Calculated properties

Compound & Symmetry & Theory & Result & experimental value \\
\hline
BaCr$_2$MnO$_8$ & C2/m, no. 12 & r2SCAN meta-GGA & calculated band gap 0.98 eV & - \\
Sr2GeSe4 & Ama2 & r²SCAN+rVV10 & volume 28.7 Å³/atom & volume = 28.70 Å³/atom (diffraction) \\